Computed values

At the r²SCAN level, ordered In0.75Ga0.25Se (Cmmm) (on the lattice of In3GaTe4) shows a near-Fermi-level density of states (DOS, window half-width ≈ 0.2 eV) of 0.325 states/eV per atom.
At the GGA-PBE level, KBiHf2O6 (Pmm2) (+1.5% uniaxial strain along [100]) (remark: doubtful) shows a m_h* (harmonic average over directions) of 1.691 mₑ.
At the vdW-DF-C09 level, ordered Hf0.5Ti0.5O2 (Pmn2_1) (remark: doubtful) shows an average electron effective mass of 1.60 mₑ.
According to SCAN, SnPbBr4 (P2/m) (+5.4% shear strain between [010] and [001]) has an average electron effective mass of 0.41 mₑ.
According to RPBE, ordered Ba0.5Sr0.5PbO3 (P4/mmm) (remark: doubtful) has a near-Fermi-level density of states (DOS, window half-width ≈ 0.2 eV) of 0.100 states/eV per atom.
At the GGA-PBE level, an atomically thin sheet of AsSbSeTe2 shows a m_h* (harmonic average over directions) of 0.339 mₑ.
According to MACE-MPA-0 (machine-learned potential), Nb3AlC2 (P63/mmc) has a volume per atom of 13.7 Å^3/atom.
At the GGA-PBE level, ordered ScGa0.5Al0.5O3 (P-6m2) (-2% biaxial strain in the (0001) plane) shows a theoretical smallest valence-to-conduction band gap at the same k-point of 3.631 eV.
At the r2SCAN+SOC level, an atomically thin sheet of NbSnS4 shows an E_vac − E_F of 6.14 eV.
At the optB88-vdW level, ZrPtSb2Cl2 (P2/m) (remark: doubtful) shows a near-Fermi-level density of states (DOS, window half-width ≈ 0.2 eV) of 0.339 states/eV per atom.
According to GGA-PBE, LaZn2AlAs (P4/nmm) has a volume per atom of 20.7 Å^3/atom.
According to PET-OMAD-S (machine-learned potential), palladium (Fm-3m) (-2% biaxial strain in the (110) plane) has a volume per atom of 14.4 Å^3/atom. Measurements on unstrained Pd (Fm-3m) find a volume of 14.75 Å³/atom (diffraction).
According to PBE+U, SrEr2Fe2O7 (I4/mmm) has an E_form of -2.89 eV per atom.
According to GGA-PBE, In2PAs (R3m) (-1.2% biaxial strain in the (11-20) plane) has a volume per atom of 27.6 Å^3/atom.
At the SevenNet-l3i5 (machine-learned potential) level, cubic perovskite strontium cobaltite (-2% biaxial strain in the (111) plane) shows a strain-induced change in total energy of 5.965 meV per atom and an average in-plane stress (σ_xx + σ_yy)/2 (tensile > 0) of -4.203 GPa.
According to GGA-PBE, lithium fluoride (Fm-3m) (+1% biaxial strain in the (001) plane) has a static relative permittivity of 11.7. Measurements on unstrained LiF (Fm-3m) find a static permittivity of 9 (298 K).
At the GGA-PBEsol level, w-boron nitride (P6_3mc) (-2.4% uniaxial strain along [1-100]) shows a theoretical energy band gap of 4.78 eV. Measurements on unstrained BN (hexagonal, P63/mmc) find a band gap of 6.4 eV (approximate).
At the AM05 level, Sr2Co5Cd5 (P-6m2) (remark: doubtful) shows a near-Fermi-level density of states (DOS, window half-width ≈ 0.4 eV) of 1.031 states/eV per atom.
According to GGA-PBE, barium indium niobate (P4/mmm) (-0.5% biaxial strain in the (001) plane) has a strain-induced change in total energy of 0.823 meV per atom and an average in-plane stress (σ_xx + σ_yy)/2 (tensile > 0) of -1.500 GPa.
At the GGA-PBE level, SnNiPF (P4/mmm) (at 12 GPa) shows a lattice parameter along the a axis of 3.698 Å, a length of lattice vector c of 4.407 Å, a calculated density of 6.267 g/cm3, a mean nearest-neighbour (NN) spacing of 2.203 Å, a shortest Sn nearest-neighbour distance of 2.203 Å and a longest Sn bond length in the first coordination shell of 2.203 Å.
At the GGA-PBE level, SrCeO3 (P3m1) (-1.5% biaxial strain in the (0001) plane) shows a strain-induced change in total energy of 5.478 meV per atom and an average in-plane stress (σ_xx + σ_yy)/2 (tensile > 0) of -3.615 GPa.
According to rev-vdW-DF2, ordered TiW0.5Mo0.5S4 (P3m1) (+1.2% shear strain between [1-100] and [11-20]) has a theoretical energy band gap of 0.00 eV.
According to r²SCAN, ScIn2BN4 (P3m1) has a lowest zone-center optical phonon frequency (negative if imaginary) of -362.2 cm^-1.
At the Tersoff (force field) level, GeSi5 (P2/m) (at 2 GPa) shows a lowest zone-center optical phonon frequency (negative if imaginary) of 118.3 cm^-1.